First-principles data

- Sr-Y-Pt compound SrYPt2 (Cmcm): PBE volume 24.8 Å³/atom
- Lu-Mn-Fe compound Lu2Mn3Fe (Ama2): r²SCAN volume 17.8 Å³/atom
- SiNBr (Iba2): r²SCAN volume 19.5 Å³/atom
- GeIrS (P21/c): PBE volume 16.9 Å³/atom
- cobalt nickel aluminum silicide CoNi3Al3Si (R3): r²SCAN volume 11.6 Å³/atom
- CsCd2PBr2 (P-4m2): r²SCAN volume 32.8 Å³/atom
- LiLu2SbO6 (R3): HSE06 volume 12.9 Å³/atom
- Ba3Tl2P4 (C2/c): r²SCAN volume 31.1 Å³/atom
- Lu-Sc-Fe-Co compound LuScFe3Co (P63mc): r²SCAN volume 15.1 Å³/atom
- strontium niobium molybdenum oxide Sr2NbMoO6 (P4/mbm): r²SCAN+rVV10 volume 12.8 Å³/atom
- Ba-Mg-Bi compound BaMg5Bi4 (P-3m1): r²SCAN volume 31.1 Å³/atom
- titanium vanadium silicide TiVSi (Pnma): PBE volume 14.5 Å³/atom
- Sr2CoSbO6 (P21/c): r²SCAN volume 12.4 Å³/atom
- Na2GdO2(O2) (Pmmm): r²SCAN volume 14.4 Å³/atom
- barium bismuth fluoride Ba2BiF (Cmce): r²SCAN volume 37.4 Å³/atom
- potassium sodium oxide KNa5O3 (P21/m): PBE volume 15.9 Å³/atom
- calcium nickel nitride Ca5Ni2N6 (I4/mmm): r²SCAN volume 14.9 Å³/atom
- barium copper sulfide BaCu2S2 (P-3m1): r²SCAN volume 20.1 Å³/atom [measured: BaCu2S2 (Pnma): volume 19.51 Å³/atom (diffraction)]
- manganese zinc germanide MnZnGe (P4/nmm): r²SCAN volume 15.6 Å³/atom
- W3FeB3 (Cmcm): r²SCAN volume 10.3 Å³/atom
- Sc-Zn-Ga compound ScZnGa (P63/mmc): r²SCAN volume 17.3 Å³/atom
- CrOBr (chromium oxide bromide) (Pmmn): PBE volume 20.0 Å³/atom [measured: volume 17.40 Å³/atom (diffraction)]
- KLaW2O8 (potassium lanthanum double tungstate) (P4/nnc): HSE06 volume 16.1 Å³/atom
- titanium iron cobalt silicide TiFeCo4Si2 (I41/amd): r²SCAN volume 11.3 Å³/atom